First-principles data

In experiments on unstrained WO2 (P21/c), the volume is 11.09 Å³/atom (diffraction). Within DFT-PBE, rutile WO2 (P42/mnm) (+1.2% biaxial strain in the (001) plane) is found to have an average volume per atom of 11.3 A^3/atom.
tetragonal Au6 Cd1 Li1 (P4/mmm) was studied in DFT-PBEsol, where its average volume per atom equals 16.7 A^3/atom.
Sn2SSe (R-3m) was studied in DFT-PBEsol, where its average volume per atom equals 25.0 A^3/atom.
Within DFT-PBE, tetragonal O8 Si1 Ti1 Zr2 (P-4m2) is found to have an average volume per atom of 10.7 A^3/atom.
orthorhombic Hf1 Si4 Ta1 Ti2 (Pmmm) was studied in DFT-PBEsol, where its average volume per atom equals 15.3 A^3/atom.
Experiment gives SiO2 (C2221) a volume of 15.08 Å³/atom (diffraction). Within rigid-ion Morse (force field), orthorhombic tridymite (silica) (C2221) is found to have an average volume per atom of 15.2 A^3/atom.
Within DFT (LDA), orthorhombic As1 Nb1 P1 Ta1 (Imm2) ((100)-plane biaxial strain: +0.5%) is found to have an average volume per atom of 16.2 A^3/atom.
Experimentally, unstrained NbCo2 (Fd-3m) has a volume of 12.95 Å³/atom (diffraction). Within DFT-PBE, C15 NbCo2 ((001)-plane biaxial strain: -3%) is found to have an average volume per atom of 12.3 A^3/atom.
Within DFT-PBEsol, NiCu3 (Cmme) is found to have an average volume per atom of 11.1 A^3/atom.
monoclinic La2 Pd2 Sn1 Zn1 (Pc) was studied in DFT (r2SCAN), where its average volume per atom equals 23.9 A^3/atom.
zinc-blende SiGe (F-43m) ((001)-plane biaxial strain: -0.5%) was studied in DFT (r2SCAN), where its average volume per atom equals 21.2 A^3/atom.
Within SevenNet-0+D3(BJ) (machine-learned potential), monoclinic La2 O6 Sr1 Zr1 (P21/c) is found to have an average volume per atom of 15.7 A^3/atom.
Within DFT-PBEsol, Cd4Hg2SeS5 (P3m1) is found to have an average volume per atom of 25.5 A^3/atom.
tetragonal Co1 Mn1 O6 Sr2 (P4/mmm) ([110] axis strained uniaxially by -3%) was studied in SevenNet-l3i5 (machine-learned potential), where its average volume per atom equals 11.9 A^3/atom.
tetragonal Ga2 Li2 Sr1 (I4/mmm) ((001)-plane biaxial strain: +2%) was studied in PET-OMat-S (machine-learned potential), where its average volume per atom equals 23.0 A^3/atom.
Within CHGNet 0.3.0 (machine-learned potential), tetragonal niobium dioxyfluoride (P4/mmm) is found to have an average volume per atom of 15.9 A^3/atom.